{"formula": "GeO₂", "sg": "Pa3̄, cubic", "xc": "LDA", "mean atomic volume [Å³ per atom]": 8, "experiment": "GeO2 (P42/mnm): volume 9.23 Å³/atom (diffraction)"}
{"formula": "Ca3AlN3", "sg": "P4/mmm", "case": "+2% uniaxial strain along [001]", "xc": "r2SCAN", "a-axis length [angstrom]": 3.527, "cell length c [angstrom]": 9.200, "crystal density [g cm⁻³]": 2.745, "nearest-neighbor distance averaged over all atoms [angstrom]": 2.109, "shortest bond length from N to its first coordination sphere [angstrom]": 1.751, "longest N bond length in the first coordination shell [angstrom]": 2.494, "experiment": "unstrained Ca3AlN3 (monoclinic, P21/c): density 2.993 g/cm³ (single crystal, calculated from X-ray cell)"}
{"formula": "As₃Cd₂NSi₂", "sg": "C2, monoclinic", "xc": "HISS", "remark": "doubtful: it includes the strain energy of another functional's geometry", "CdSiAs₂–CdSiN₂ mixing energy (I4̄2d endmembers as reference) [meV/atom]": 119.3}
{"formula": "InAl3AsSb3", "sg": "Amm2", "xc": "rev-vdW-DF2", "mean atomic volume [Å³ per atom]": 30}
{"formula": "In₆N₅P", "sg": "P31m, trigonal", "xc": "PBEsol", "lowest q = 0 optical phonon frequency ν_opt (minus sign if imaginary) [cm^-1]": 75.66}
{"formula": "Al4PAs3", "sg": "R3m", "case": "-1% biaxial strain in the (0001) plane", "xc": "HSE06", "theoretical minimum direct energy gap [eV]": 2.973}
{"formula": "wakefieldite (O₄VY)", "xc": "r2SCAN", "lowest q = 0 optical phonon frequency ν_opt (minus sign if imaginary) [cm^-1]": 92.38}
{"formula": "Mg2CdZn2O5", "sg": "R3m", "xc": "HSE06", "mean atomic volume [Å³ per atom]": 13}
{"formula": "HSnZr₃", "sg": "Pm3̄m, cubic", "xc": "HSE06", "average DOS within approximately ±0.2 eV of the Fermi level [states/eV per atom]": 0.851}
{"formula": "β-BeO", "case": "(110) in-plane biaxial strain of -2%", "xc": "Tersoff (force field)", "E(ε) − E(0) [meV/atom]": 9.848, "mean in-plane stress σ_∥ (positive = tensile) [GPa]": -9.346}
{"formula": "AlIn₃N₄", "sg": "P4̄3m, cubic", "case": "constrained to the ScIn₃N₄ lattice", "xc": "r2SCAN", "theoretical band gap E_g [eV]": 0.5}
{"formula": "PtScSn", "sg": "P6₃mc, hexagonal", "xc": "r2SCAN", "a-axis length [angstrom]": 4.488, "cell length c [angstrom]": 6.933, "crystal density [g cm⁻³]": 9.853, "nearest-neighbor distance averaged over all atoms [angstrom]": 2.738}
{"formula": "YIn4P5", "sg": "I-4m2", "xc": "PBEsol", "mean atomic volume [Å³ per atom]": 26}
{"formula": "MgPt4AgSb", "sg": "P4/mmm", "xc": "PBEsol", "stiffness matrix element C33 [GPa]": 217.9, "stiffness matrix element C44 [GPa]": 66.79, "Poisson's ratio (Voigt–Reuss–Hill average)": 0.345, "longitudinal wave velocity of the polycrystalline aggregate [km/s]": 4.179, "polycrystalline shear wave velocity [km/s]": 2.033, "Θ_D (elastic) [K]": 264.8}
{"formula": "CrHfPt₄", "sg": "Pmmm, orthorhombic", "case": "constrained to the HfMoPt₄ lattice", "xc": "WC", "theoretical band gap E_g [eV]": 0.0}
{"formula": "S", "sg": "Cmme, orthorhombic", "xc": "HSE06+D3", "lowest q = 0 optical phonon frequency ν_opt (minus sign if imaginary) [cm^-1]": -32.17}